Computed values

formula; symmetry; case; theory; remark; result; experimental value
(110) tetragonal YPbPSe surface; No. 123; film 8.9 angstroms in thickness; PBE; -; ionization energy 3.4 eV; -
Si4C3Ge; Amm2; As substituting for Ge, 1 in 4; MACE-MPA-0 (machine-learned potential); -; substitution energy -0.8 eV; -
NiCu2 intermetallic; -; (010) film, thickness ~11 Å, Ag replacing the outermost Cu atoms; WC; -; work function 4.7 eV; -
(110) rocksalt yttrium monobismuthide surface; -; film 6.6 angstroms in thickness; WC; -; density of states within about 0.2 eV of the Fermi level 0.493 states/eV per atom; -
(10-10) wurtzite aluminium nitride surface; No. 186; film 8.1 angstroms in thickness; PBE; -; ionization energy 5.6 eV; AlN (P63mc): ionisation energy 9.5 eV (air-exposed epitaxial film, unchanged after sputter and anneal, synchrotron ARUPS)
Cu3Sb (copper(I) antimonide); -; (100) film, thickness ~9 Å, Ag replacing the outermost Cu atoms; PBE; -; calculated band gap 0.0 eV; -
hexagonal Ti2SiGe; No. 187; -; optB88-vdW; -; mean Fermi velocity 3.189 10⁵ m/s; -
trigonal WMoSTe3; No. 156; V_S[0] defect, biaxial ε∥ = +2.4%, (0001) plane in the ordered lattice's basis, cell size 24 atoms; rev-vdW-DF2; -; "mean outward shift of the defect site's first shell of neighbours 0.053 Å; largest shift of a host atom 0.157 Å"; -
YInN2; I41/amd; -; PBE; -; calculated band gap 1.3 eV; -
rhombohedral Al2CO (aluminium monoxycarbide); No. 160; (11-20) face, film 9.7 angstroms in thickness; PBE; -; electron affinity 4.7 eV; -
chalcopyrite CuInSe2; I-42d; (110) surface, 6.2 Å film; PBE+D3; -; ionization energy 5.0 eV; CuInSe2 (I-42d): ionisation energy 5.65 eV (single crystal, (011) face, photoelectron spectroscopy)
trigonal InAl2P3 (indium aluminum phosphide); No. 156; (11-20) face, film 5.9 angstroms in thickness; PBEsol; -; electron affinity 5.0 eV; -
wurtzite indium monophosphide; No. 186; V_P[0] defect, supercell of 36 atoms; PBEsol; -; "calculated widest gap near the Fermi level 0.493 eV; calculated gap between filled and empty levels 0.000 eV"; InP (P63mc): band gap 1.42 eV (nanostructure, 300 K, photoluminescence)
monoclinic Pt3Ni4 intermetallic; No. 12; (100) face, film 10.7 angstroms in thickness; PBE; -; surface energy 2.0 J/m2; -
hexagonal Ac3In intermetallic; No. 194; V_In[0] defect, 24-atom cell, Ac-rich growth conditions; r²SCAN+D3(BJ); -; defect formation energy 2.3 eV; -
orthorhombic MgTiN2 (magnesium titanium nitride); No. 62; C_N defect (next to 2 Mg and 3 Ti), site fraction 1/16; r²SCAN; doubtful; "net spin moment of the cell 0.333 μB; largest spin moment on one atom 0.086 μB"; -